Cs3Bi (Fm-3m) was studied in HSE06, where its theoretical band gap equals 0.75 eV. Experiment gives it a band gap of 0.55 eV (β).
RbTaCl$_6$ (No. 15) was studied in rev-vdW-DF2, where its cell volume per atom equals 27.1 Å^3/atom.
Within r2SCAN, Ce$_3$B$_{12}$N$_2$ (No. 139) is found to have a cell volume per atom of 11.0 Å^3/atom.
Li2 O6 Os1 V1 (R3) was studied in r2SCAN+U, where its formation energy from the elements equals -1.96 eV/atom.
Mn$_3$TiO$_6$ (No. 146) was studied in PBE, where its cell volume per atom equals 10.5 Å^3/atom.
Within r2SCAN+rVV10, Cs$_2$NiI$_6$ (No. 164) is found to have a formation energy from the elements of -0.82 eV/atom.
Within r2SCAN+U, Cs3Mo2Cl9 (R3m) is found to have a formation energy from the elements of -1.80 eV/atom.
SrCuF$_4$ (No. 36) was studied in r2SCAN, where its cell volume per atom equals 13.6 Å^3/atom. Measurements on SrCuF4 (I4/mcm) find a volume of 14.16 Å³/atom (diffraction).
Within HSE06, Cs$_2$CdMnCl$_6$ (No. 123) is found to have a HSE06 band gap reduction on ferromagnetic spin alignment of 0.58 eV and a HSE06 band gap in the ferromagnetic state of 2.80 eV.
Ba2 Mo1 O6 Os1 (Fm-3m) was studied in r2SCAN+U, where its mass density equals 8.10 g/cm^3 and its ΔE vs. competing phases equals 47 meV atom⁻¹.
Cs$_2$Pb$_2$O$_5$ (No. 12) was studied in r2SCAN, where its theoretical minimum direct band gap equals 0.73 eV.
LaAcCl$_6$ (No. 174) was studied in G0W0@r2SCAN, before the exciton, where its theoretical E$_g$ (G0W0, no excitonic correction) equals 7.82 eV.
SrCoTeO6 (P312) was studied in r2SCAN, where its formation energy from the elements equals -1.70 eV/atom.
Within r2SCAN+rVV10, PdGa$_2$S$_4$ (No. 136) is found to have a cell volume per atom of 21.5 Å^3/atom.
CsAs2F7 (C2/m) was studied in r2SCAN, where its net magnetization equals 0.00 μB per atom.
Within r2SCAN, YFe$_2$AsN (No. 63) is found to have a largest atomic magnetic moment of 2.39 μB, a μ$_{0M}$ of 0.00 T, an absolute spin polarisation at the Fermi level of 0.0 % and an energy advantage of parallel spin alignment over the best alternative arrangement of -127 meV per magnetic atom.
RuP$_3$ (No. 2) was studied in r2SCAN, where its cell volume per atom equals 15.3 Å^3/atom.
CsIrS2 (R3m) was studied in r2SCAN, where its theoretical minimum direct band gap equals 1.69 eV.
Within r2SCAN, Li3MnCu2 (Pmmn) is found to have a formation energy from the elements of 0.06 eV/atom.
Within r2SCAN+rVV10, Mg$_2$CdAs$_2$ (No. 8) is found to have a formation energy from the elements of -0.53 eV/atom.
RuOsB2 (Imm2) was studied in r2SCAN, where its net magnetization equals 0.00 μB per atom.
Within r2SCAN, Zr$_4$IrSi$_4$ (No. 12) is found to have a formation energy from the elements of -1.05 eV/atom.
Within r2SCAN, V$_3$Sn$_2$Se$_2$ (No. 5) is found to have a net magnetization of 0.00 μB per atom.
Within HSE06, CaTm2O4 (Pnma) is found to have a formation energy from the elements of -3.52 eV/atom.